Crystal & Symmetry & System & measured & Functional & Remark & Result \\
\hline
Mg2AgInSe4 & Cm & Cu substituting for Ag, 1 in 4 & - & DSH & - & calculated largest spacing between adjacent energy levels near the Fermi level 1.707 eV; calculated gap between the highest occupied and lowest unoccupied levels 1.707 eV \\
Mg2Cd3S5 & R3m & neutral S vacancy (site 4 of 5), 30-atom cell & - & CAM-B3LYP & - & calculated largest spacing between adjacent energy levels near the Fermi level 4.924 eV; calculated gap between the highest occupied and lowest unoccupied levels 4.924 eV \\
Cd$_{3}$MgTe$_{4}$ & Pmm2, #25 & iodine substitutional on tellurium (next to 4 Cd), 12.5% I & - & PBEsol & - & calculated largest spacing between adjacent energy levels near the Fermi level 0.956 eV; calculated gap between the highest occupied and lowest unoccupied levels 0.000 eV \\
triclinic bismuth tantalate & - & antimony substitutional on bismuth (site 2 of 2), 1 in 4 & undoped BiTaO4 (P-1): band gap 3.06 eV (powder, UV-vis diffuse reflectance) & r2SCANh & - & calculated largest spacing between adjacent energy levels near the Fermi level 4.023 eV; calculated gap between the highest occupied and lowest unoccupied levels 4.023 eV \\
InScYN$_{3}$ & P2/m, #10 & phosphorus substitutional on nitrogen (next to 3 In, 1 Sc and 2 Y), 1 in 12 & - & DD-RSH-CAM+SOC & - & calculated largest spacing between adjacent energy levels near the Fermi level 2.022 eV; calculated gap between the highest occupied and lowest unoccupied levels 2.022 eV \\
wolframite-type scandium tantalate & P2/c, #13 & hafnium substitutional on tantalum, 12.5% Hf & - & DSH & - & calculated largest spacing between adjacent energy levels near the Fermi level 5.293 eV; calculated gap between the highest occupied and lowest unoccupied levels 1.082 eV; total spin magnetic moment of the cell 1 μB; largest single-site spin moment (m$_{max}$) 0.436 μB \\
Zn$_{3}$BeS$_{4}$ & P$\bar{4}$3m, #215 & aluminum substitutional on zinc, 1 in 12 & - & r2SCAN+rVV10 & - & calculated largest spacing between adjacent energy levels near the Fermi level 3.408 eV; calculated gap between the highest occupied and lowest unoccupied levels 0.000 eV \\
HfS$_{3}$ (hafnium trisulfide) & P2$_{1}$/m, #11 & palladium substitutional on hafnium, 1 in 8 & undoped HfS3 (P21/m): band gap 1.95 eV & HSE06+D3(BJ) & doubtful & calculated largest spacing between adjacent energy levels near the Fermi level 0.976 eV \\
CuCs$_{2}$BrCl$_{6}$ & I4/mmm, #139 & selenium substitutional on bromine, 1 in 4 & - & HSE06 & - & calculated largest spacing between adjacent energy levels near the Fermi level 0.282 eV \\
MnMgRb$_{2}$F$_{6}$ & Fm$\bar{3}$m, #225 & neutral lithium at an interstitial site, 40-atom cell & - & HSE06 & doubtful: the moment doesn't fit the electron count, so bands are partly filled on this k-mesh & calculated largest spacing between adjacent energy levels near the Fermi level 5.564 eV; calculated gap between the highest occupied and lowest unoccupied levels 0.000 eV; total spin magnetic moment of the cell 20.75 μB; largest single-site spin moment (m$_{max}$) 4.499 μB \\
B4 magnesium selenide & - & sulfur substitutional on selenium, 4.17% S & undoped MgSe (zincblende, F-43m): band gap 4.0 eV & PBEsol & - & calculated largest spacing between adjacent energy levels near the Fermi level 2.542 eV; calculated gap between the highest occupied and lowest unoccupied levels 2.542 eV \\
ZnPd$_{3}$O$_{6}$ & Cmmm, #65 & neutral palladium monovacancy (6-fold site), 40-atom cell & - & r2SCAN50 & doubtful & calculated largest spacing between adjacent energy levels near the Fermi level 3.841 eV \\
Pb3Cd3S4Se2 & Cm & - & - & HSE06 & - & calculated largest spacing between adjacent energy levels near the Fermi level 1.740 eV; calculated gap between the highest occupied and lowest unoccupied levels 1.740 eV \\
Cd2GeSiP4 & I-4 & S substituting for P, 1 in 20 & - & HSE06 & - & calculated largest spacing between adjacent energy levels near the Fermi level 1.552 eV; calculated gap between the highest occupied and lowest unoccupied levels 0.000 eV \\
Ga$_{3}$In$_{3}$As$_{4}$Sb$_{2}$ & Pmm2, #25 & phosphorus substitutional on antimony (next to 4 In), 1 in 4 & - & PBEsol0+SOC & - & calculated largest spacing between adjacent energy levels near the Fermi level 0.982 eV; calculated gap between the highest occupied and lowest unoccupied levels 0.982 eV \\
Zr4SnSe10 & - & Sc substituting for Zr (site 1 of 2) in a sheet, 12.5% Sc & - & HSE06 & - & calculated largest spacing between adjacent energy levels near the Fermi level 0.937 eV; calculated gap between the highest occupied and lowest unoccupied levels 0.000 eV \\
Sc$_{5}$Y$_{3}$N$_{8}$ & C2/m, #12 & neutral scandium monovacancy (site 1 of 3), 32-atom cell & - & HSE06 & - & calculated largest spacing between adjacent energy levels near the Fermi level 0.555 eV; calculated gap between the highest occupied and lowest unoccupied levels 0.000 eV; total spin magnetic moment of the cell 3 μB; largest single-site spin moment (m$_{max}$) 0.423 μB \\
Pt$_{2}$Sn$_{2}$S$_{5}$Se$_{3}$ & P3m1, #156 & gallium substitutional on platinum (next to 6 S), 1 in 6 & - & HSE06+D3(BJ) & - & calculated largest spacing between adjacent energy levels near the Fermi level 0.580 eV; calculated gap between the highest occupied and lowest unoccupied levels 0.000 eV \\
GaPbBO$_{4}$ & Pnma, #62 & neutral boron monovacancy, 28-atom cell & - & N12-SX & - & calculated largest spacing between adjacent energy levels near the Fermi level 1.568 eV; calculated gap between the highest occupied and lowest unoccupied levels 1.419 eV; total spin magnetic moment of the cell 3 μB; largest single-site spin moment (m$_{max}$) 0.790 μB \\
Bi$_{4}$As$_{2}$S$_{3}$ & P$\bar{3}$m1, #164 & tellurium substitutional on sulfur (3-fold site), 1 in 12 & - & HSE06+D3(BJ) & - & calculated largest spacing between adjacent energy levels near the Fermi level 0.623 eV; calculated gap between the highest occupied and lowest unoccupied levels 0.623 eV \\
ilmenite CdSnO3 & R-3 & Au substituting for Sn, 1 in 8 & undoped CdSnO3 (ilmenite, R-3): band gap 3.07 eV & LDA+U & - & calculated largest spacing between adjacent energy levels near the Fermi level 0.888 eV; calculated gap between the highest occupied and lowest unoccupied levels 0.000 eV \\
Nb$_{2}$Mg$_{3}$O$_{7}$F & Cm, #8 & far pair & - & r2SCAN & - & calculated largest spacing between adjacent energy levels near the Fermi level 3.094 eV; calculated gap between the highest occupied and lowest unoccupied levels 1.165 eV \\
NiC$_{4}$N$_{2}$H$_{8}$O$_{4}$ & C2/m, #12 & fluorine substitutional on oxygen, 1 in 8 & - & HSE06 & doubtful & calculated largest spacing between adjacent energy levels near the Fermi level 2.208 eV \\
Fr4ClBr3 & Pm-3m & - & - & r2SCAN+D3(BJ)-ATM & - & calculated largest spacing between adjacent energy levels near the Fermi level 4.468 eV; calculated gap between the highest occupied and lowest unoccupied levels 4.468 eV \\
B$_{4}$N$_{3}$P & Amm2, #38 & selenium substitutional on phosphorus, 1 in 8 & - & HSE06 & - & calculated largest spacing between adjacent energy levels near the Fermi level 1.238 eV; calculated gap between the highest occupied and lowest unoccupied levels 0.000 eV \\
GdCsS$_{2}$ & R$\bar{3}$m, #166 & neutral gadolinium monovacancy, 28-atom cell & - & r2SCAN & - & calculated largest spacing between adjacent energy levels near the Fermi level 2.378 eV; calculated gap between the highest occupied and lowest unoccupied levels 0.022 eV \\
Sn$_{3}$HfS$_{5}$Se$_{3}$ & Pm, #6 & bismuth substitutional on tin (site 2 of 3), 1 in 9 & - & DD-PBE0 & doubtful & calculated largest spacing between adjacent energy levels near the Fermi level 0.277 eV; calculated gap between the highest occupied and lowest unoccupied levels 0.277 eV; total spin magnetic moment of the cell 1 μB \\
Al$_{2}$GaInN$_{4}$ & P$\bar{4}$2c, #112 & neutral gallium monovacancy, 32-atom cell & - & HSE06 & doubtful: the moment doesn't fit the electron count, so bands are partly filled on this k-mesh & calculated largest spacing between adjacent energy levels near the Fermi level 1.567 eV; calculated gap between the highest occupied and lowest unoccupied levels 0.000 eV; total spin magnetic moment of the cell 0.500 μB; largest single-site spin moment (m$_{max}$) 0.089 μB \\
palmierite-type Nb$_{2}$Ba$_{3}$O$_{8}$ & - & rhodium substitutional on niobium, 1 in 4 & - & HSE12 & doubtful & calculated largest spacing between adjacent energy levels near the Fermi level 3.158 eV \\
CuNa$_{2}$CsS$_{2}$ & I4mm, #107 & - & - & HSE06 & - & calculated largest spacing between adjacent energy levels near the Fermi level 3.247 eV; calculated gap between the highest occupied and lowest unoccupied levels 3.247 eV \\
scheelite-type barium tungstate & - & iridium substitutional on tungsten, 1 in 4 & - & LDA & - & calculated largest spacing between adjacent energy levels near the Fermi level 1.784 eV; calculated gap between the highest occupied and lowest unoccupied levels 0.168 eV \\
B1 strontium oxide & - & indium substitutional on strontium, 1 in 16 & undoped SrO (Fm-3m): band gap 5.77 eV & PBEsol & - & calculated largest spacing between adjacent energy levels near the Fermi level 1.551 eV; calculated gap between the highest occupied and lowest unoccupied levels 0.000 eV \\